compound; symmetry; system; theory; remark; result; expt.
RhIrP; Fm-3m; (111) surface; RPBE; on (111), nearest to Ir; "barrier to splitting gaseous H2 in RPBE 0.15 eV; transition-state energy for splitting H2 in RPBE 0.15 eV; energy of H2's fragments side by side in RPBE -0.35 eV"; -
Be2CO4; R-3; -; r2SCAN meta-GGA; -; volume 7.4 Å³ per atom; -
ReSeS; P-1; -; HSE06 hybrid DFT; -; calculated least direct gap 1.64 eV; ReSeS (alloy, P-1): optical gap = 1.39 eV (exciton peak in optical absorption)
Ge3I4Br2; C2/m; -; r2SCAN+D4; -; volume 34.5 Å³ per atom; -